DFT results

| Crystal | Symmetry | experimental value | Functional | Remark | Result |
|---|---|---|---|---|---|
| monoclinic iodine(I) chloride | No. 14 | - | MS2 | it relaxed far from the starting structure | unit-cell parameter a 12.915 angstrom; cell parameter along the b axis 4.562 angstrom; cell length c 11.776 angstrom; angle between the a and c axes 113.72 deg |
| tetragonal La₁₀OSe₁₄ | No. 142 | a = 15.92, c = 21.065 Å (293 K, diffraction) | B3LYP | - | unit-cell parameter a 16.221 angstrom; cell length c 21.516 angstrom |
| antigorite m = 17 (Mg₄₈Si₃₄O₈₅(OH)₆₂) | - | - | PBE | - | unit-cell parameter a 7.410 angstrom; cell parameter along the b axis 9.339 angstrom; cell length c 43.914 angstrom; angle between the a and c axes 91.21 deg |
| orthorhombic Cs₂CdGe₃Se₈ | No. 19 | a = 7.705, b = 12.682, c = 17.821 Å (293 K, diffraction, on the paper's own axes) | r²SCAN+D3 | - | unit-cell parameter a 7.732 angstrom; cell parameter along the b axis 12.682 angstrom; cell length c 17.861 angstrom |
| scheelite-type potassium metaperiodate | - | a = 5.75, c = 12.63 Å (tetragonal) | PBEsol | - | unit-cell parameter a 5.753 angstrom; cell length c 12.447 angstrom |
| CsCl-type YAg | - | a = 3.61 Å (diffraction) | SCAN | - | unit-cell parameter a 3.607 angstrom |
| Tl2O | R-3m | a = 3.516, c = 37.84 Å (diffraction) | AM05 | - | unit-cell parameter a 3.532 angstrom; cell length c 38.844 angstrom |
| tetragonal Tl₄CdI₆ | No. 128 | a = 9.222, c = 9.603 Å (diffraction) | HSE06 | - | unit-cell parameter a 9.437 angstrom; cell length c 9.913 angstrom |
| triclinic AgPd(IO₃)₃ | No. 2 | - | HSEsol | - | unit-cell parameter a 7.441 angstrom; cell parameter along the b axis 8.040 angstrom; cell length c 8.248 angstrom; lattice angle α 63.66 deg; angle between the a and c axes 77.73 deg; lattice angle γ 82.91 deg |
| α-cadmium(II) sulfate | - | a = 6.558, b = 4.698, c = 4.719 Å (diffraction, on the paper's own axes) | AM05 | - | unit-cell parameter a 6.488 angstrom; cell parameter along the b axis 4.816 angstrom; cell length c 4.842 angstrom |
| YCu | Pm-3m | a = 3.476 Å (CsCl type, 298 K) | vdW-DF-cx | - | unit-cell parameter a 3.442 angstrom |
| CoPt3 | Pm-3m | a = 3.831 Å (ordered Cu3Au type) | rev-vdW-DF2 | - | unit-cell parameter a 3.866 angstrom |
| A15 trimolybdenum silicide | No. 223 | a = 4.89 Å (cubic) | SCAN | - | unit-cell parameter a 4.876 angstrom |
| orthorhombic dilithium metasilicate | No. 36 | a = 9.36, b = 5.395, c = 4.675 Å (diffraction, on the paper's own axes) | B3LYP | - | unit-cell parameter a 9.384 angstrom; cell parameter along the b axis 5.398 angstrom; cell length c 4.719 angstrom |
| cubic sodium bromate | No. 198 | a = 6.733 Å (cubic) | r2SCAN | - | unit-cell parameter a 6.660 angstrom |
| parawollastonite-type cadmium metasilicate | - | a = 6.946, b = 7.256, c = 15.07 Å (on the paper's own axes) | HSE06 | - | unit-cell parameter a 6.986 angstrom; cell parameter along the b axis 7.283 angstrom; cell length c 15.154 angstrom; angle between the a and c axes 95.12 deg |